DFT results

V₅B₂Si T2 phase, under uniaxial strain of +1% in the [001] direction by PBEsol => average volume per atom 11.0 Å³/atom [experiment: unstrained V5B2Si (I4/mcm): volume = 11.38 Å³/atom (diffraction)]
AgLu₂Ge₂ (P4/mbm) by PBEsol => minimum optical phonon frequency ω_min at the Γ point (imaginary modes negative) 49.28 cm⁻¹
Bi₂InGaO₆ (P6̄m2), at p = 3 GPa by PBE => calculated bandgap energy 1.32 eV
TiTaO₄ (P4̄2₁m), (001)-plane biaxial strain: -0.75% by r2SCAN => average volume per atom 11.3 Å³/atom
La₂Ti₂O₇ (Cmc2₁), (001)-plane biaxial strain: -0.75% by rev-vdW-DF2 (remark: doubtful) => orientationally averaged effective hole mass (harmonic average) 2.768 m0
Cr₂FeCoO₆ (R3), (112̄0)-plane biaxial strain: +1% by PBE0 => total magnetic moment per atom 1.10 μ_B/atom
Sc2O3 (Pna21) by r2SCAN => orientationally averaged effective hole mass (harmonic average) 2.489 m0
Cd2SSe (Cm) by LDA => orientationally averaged effective hole mass (harmonic average) 0.256 m0
Ti₂HfC₃ (I4/mmm) by PBEsol => density of states within about 0.2 eV of the Fermi energy 0.142 states/eV per atom, G_VRH 184.2 GPa, Hill Young's modulus EH 445.8 GPa, elastic stiffness coefficient c11 498.6 GPa, elastic stiffness coefficient c12 155.8 GPa, elastic stiffness coefficient c13 112.4 GPa
rock-salt AgCl, (111)-plane biaxial strain: +1.6% by GFN1-xTB (tight binding) => average volume per atom 21.7 Å³/atom [experiment: unstrained AgCl (Fm-3m): volume = 21.33 Å³/atom (diffraction)]
ZnIn₂Se₄ (C2) by PBEsol => average volume per atom 26.4 Å³/atom [experiment: ZnIn2Se4 (I-4): volume = 26.60 Å³/atom (diffraction)]
μ-Ta₇Fe₆, (0001)-plane biaxial strain: +1.6% by CHGNet 0.3.0 (machine-learned potential) => average volume per atom 14.8 Å³/atom